Computed values

1. ordered Ge0.75Si0.25 in C2/m, monoclinic: DFT (r2SCAN) (remark: without LO-TO splitting) maximum zone-center phonon frequency (no LO-TO splitting) 458 cm-1
2. ScGaAl6N8 in Pm: DFT-PBEsol average Sc-site bond length (4 nearest neighbors) 2.035 angstrom
3. EuCdSTe in R3m: revPBE+U calculated energy band gap 0.73 eV
4. Hf2N2Te in P-3m1, trigonal: TPSS V/N 16.4 A^3/atom
5. Li4PCl in R-3m, rhombohedral, (0001)-plane biaxial strain: -3%: DFT-PBEsol strain energy 9.134 meV/atom, mean in-plane normal stress in the tension-positive convention -2.680 GPa
6. NbAlSr2O6 in P4/mmm, tetragonal, fixed Sr2ScNbO6 cell: DFT (LDA) calculated energy band gap 0.63 eV
7. Pb2Se2VO8Cl in P21, monoclinic: DFT (r2SCAN) lattice parameter along the a axis 8.389 angstrom, length of lattice vector b 5.298 angstrom, lattice constant c 10.73 angstrom, volumetric mass density 5.907 g cm⁻³, mean nearest-neighbour (NN) spacing 1.905 angstrom, angle between the a and c axes of the conventional cell 112.0 degrees [expt.: a = 8.333, b = 5.317, c = 10.71 Å (single crystal, 293 K, single-crystal X-ray diffraction, on the paper's own axes); Pb2Se2VO8Cl (monoclinic): density = 5.926 g/cm³ (calculated from X-ray cell)]
8. ordered W0.5Mo0.5S0.75Se1.25 in P3m1, trigonal, +1.6% (0001) biaxial strain, out-of-plane dimension fixed: PBE+D3(BJ) mean nearest-neighbour (NN) spacing 2.481 angstrom, minimum distance from W to its nearest neighbors 2.428 angstrom, longest W–X distance (X = first-shell neighbor) 2.545 angstrom
9. PtSnTe4 in P2/m, monoclinic, +1% [010] uniaxial strain: PBE+D3(BJ) lattice parameter along the a axis 5.345 angstrom, length of lattice vector b 4.180 angstrom, lattice constant c 7.257 angstrom, volumetric mass density 8.439 g cm⁻³, mean nearest-neighbour (NN) spacing 2.776 angstrom, minimum distance from Sn to its nearest neighbors 2.963 angstrom
10. NdB6 in Pm-3m, cubic, P = 2.5 GPa: SCAN magnetization M 0.48 μB per atom
11. antifluorite Na2S in Fm-3m: DFT-PBE incompressibility 28 GPa [expt.: bulk modulus = 49.4 GPa (antifluorite, isothermal, literature value used as model input)]
12. ordered Si0.5Ge0.25Sn0.25 in R3m, rhombohedral: DFT (r2SCAN) (remark: doubtful: it includes the strain energy of another functional's geometry) E_f 0.13 eV per atom
13. ordered InSe0.75S0.25 in P3m1, trigonal, -1% [1-100] uniaxial strain: PBE+D3(BJ) V/N 28.1 A^3/atom
14. Bi2SSeTe in R3m, rhombohedral, (0001)-plane biaxial strain: +1%: PBE+D3(BJ) (0001) out-of-plane strain -1.167 %
15. LaKO2 in R-3m, rhombohedral, (10-10)-plane biaxial strain: +2.4%: PET-OMat-S+D3(BJ) (machine-learned potential) lowest optical phonon frequency at Γ (imaginary shown as negative) 77.36 cm-1
16. NbMo3 in P4/mmm: DFT-PBE DOS within ~0.2 eV of EF 0.499 states/eV per atom, average electron speed at the Fermi level 7.283 10⁵ m/s
17. In2Sc3YN6 in Cm, monoclinic, -2.25% [100] uniaxial strain: WC conduction-band effective mass 0.36 m_e
18. Pb4S2SeTe in Pm, +1.5% biaxial strain in the (100) plane: rev-vdW-DF2 V/N 30.1 A^3/atom
19. AlCo in Cm, monoclinic: DFT-PBEsol lattice parameter along the a axis 8.869 angstrom, length of lattice vector b 2.707 angstrom, lattice constant c 6.199 angstrom, volumetric mass density 6.046 g cm⁻³, mean nearest-neighbour (NN) spacing 2.427 angstrom, angle between the a and c axes of the conventional cell 107.9 degrees [expt.: AlCo (B2, Pm-3m): density = 6.14 g/cm³ (from lattice parameters)]
20. In3La in Pm-3m, cubic: DFT-PBEsol V/N 25.9 A^3/atom
21. Fe7Ni in P-6m2: PET-OMat-S (machine-learned potential) V/N 10.4 A^3/atom
22. BiSmCuO4 in I4mm: DFT (r2SCAN) DOS within ~0.2 eV of EF 0.699 states/eV per atom, spin polarisation of the electronic states near the Fermi level 86.60 %, largest on-site spin moment 4.852 μB
23. ZrGeSiO6 in P2, monoclinic: DFT-PBEsol conduction-band effective mass 0.74 m_e
24. Sn2GeTe3 in P-3m1, +1% biaxial strain in the (11-20) plane: PET-MAD-S 1.6 (machine-learned potential) V/N 30.9 A^3/atom